DFT results

At the r²SCAN+SOC level, neutral Hf on the Ti site (site 1 of 4) in trigonal Ti4ZrHfN6 (space group P3m1) (periodic cell with 48 atoms) shows an average DOS within approximately ±0.4 eV of the Fermi level of 0.387 states/eV per atom. At the PET-MAD-S 1.6 (machine-learned potential) level, FrNaLiP (space group Pmn21) shows a mean atomic volume of 29.0 Å³/atom. According to HSE06, a (1 1 0)-oriented surface of tetragonal InIrY2 (space group P4/mmm) (9.7 Å thick) (remark: doubtful: it includes the strain energy of another functional's geometry) has a surface formation energy of 1.03 J/m^2. According to HSE06, Cd replacing Na in tetragonal NaBTiO4 (space group I-4) (substitution level 1/5) has a calculated widest DOS gap near the Fermi level E_F of 3.636 eV, a calculated energy separation between the highest filled and lowest empty states of 1.169 eV, a total spin magnetic moment of the cell of 1 Bohr magnetons and a largest on-site spin moment of 0.342 Bohr magnetons. According to HSE06, tetragonal K2TeCl4I2 (space group I4/mmm) has a calculated energy gap of 2.23 eV. According to HSEsol, a (0 0 1)-oriented surface of orthorhombic AlVF5 (space group Immm) (3.8 Å thick) has a calculated energy gap of 3.26 eV. According to PBEsol, a neutral Zr-on-Cu antisite in HfZr2Cu (space group P4/mmm) (32-atom cell) has an average DOS within approximately ±0.4 eV of the Fermi level of 0.996 states/eV per atom. According to HSE03, As replacing Sn in cubic Sn2Ir (space group Fm-3m) (substitution level 1/16) has an average DOS within approximately ±0.4 eV of the Fermi level of 0.364 states/eV per atom. At the PBEsol level, the neutral W vacancy in tetragonal RhWNb6 (space group I4/mmm) (periodic cell with 32 atoms) shows an average DOS within approximately ±0.4 eV of the Fermi level of 0.876 states/eV per atom. According to r²SCAN, Ge substituting for Al in ScV2AlO6 (space group R3) (1 in 4) (remark: doubtful: the average over energy may be far from the value at the Fermi level itself, and can even change the other way) has an average DOS within approximately ±0.4 eV of the Fermi level of 0.243 states/eV per atom. According to HSE06, a (1 1 0)-oriented surface of orthorhombic ZnCd2Se3 (space group Cmc2_1) (8.2 Å thick) has a calculated E_g (direct) of 2.615 eV. In experiments on bulk ZnCd2Se3 (alloy, P63mc), the band gap is 1.99 eV (295 K, photoluminescence). At the r²SCAN level, monoclinic Mo3Ta4 (space group C2/m) shows an average DOS within approximately ±0.2 eV of the Fermi level of 0.697 states/eV per atom.